Crystal, Symmetry, System, experiment, Theory, Result
La2S2Se, Immm, -, -, DFT (PBEsol), static dielectric constant ε_0 13.7
Ta5Cr, "P4/mmm, tetragonal", -, -, DFT (r2SCAN), lowest zone-center optical phonon frequency (negative if imaginary) 40.91 1/cm
SiO2, C2221, -, "SiO2 (amorphous): electronic permittivity = 2.13, refractive index = 1.458 (fibre core)", DFT (r2SCAN), lowest zone-center optical phonon frequency (negative if imaginary) 51.20 1/cm; direction-averaged optical dielectric constant 2.151; static refractive index n(0) averaged over directions 1.467
Sn2GeSi, "P3m1, trigonal", +1.5% biaxial strain parallel to (11-20), -, PET-OMAD-S (machine-learned potential), "E_strained − E_unstrained 3.351 meV atom⁻¹; average in-plane normal stress (+ tensile, − compressive) 1.311 GPa"
WReS3Se, "P3m1, trigonal", -, -, DFT (r2SCAN), calculated band gap 0.00 eV
InGa, "P4/mmm, tetragonal", -, -, DFT (PBEsol), formation energy from the elements 0.04 eV per atom
TiGe3C4, P3m1, on the lattice of TiSi3C4, -, GLLB-SC, calculated smallest direct gap 2.288 eV
Ir2ZnAl, "P4/mmm, tetragonal", -, -, DFT (PBEsol), formation energy from the elements -0.58 eV per atom
AgCNS, "Pnnm, orthorhombic", +0.75% biaxial strain parallel to (001), unstrained AgCNS (Pnnm): volume = 20.16 Å³/atom (diffraction), DFT (PBEsol), mean atomic volume 20.0 Å3/atom
AlGa4NPAs3, "Cm, monoclinic", -, -, GW (G₀W₀@HSE06), calculated band gap 1.27 eV
Al5P3As2, "R3m, rhombohedral", -, -, DFT (r2SCAN), lowest zone-center optical phonon frequency (negative if imaginary) 60.28 1/cm; mean κ_lat (T = 300 K) 55.14 W m-1 K-1; lattice thermal conductivity κ_⊥ (normal to c) at 300 K 65.83 W m-1 K-1; orientation-averaged phonon thermal conductivity at 300 K for isotopically pure material 55.14 W m-1 K-1
β-LiAl, Fd-3m, "+2.25% biaxial strain in the (110) plane, other dimensions held", "unstrained LiAl (NaTl type, Fd-3m): band gap = 0 eV (metallic, no gap)", DFT (LDA), calculated band gap 0.00 eV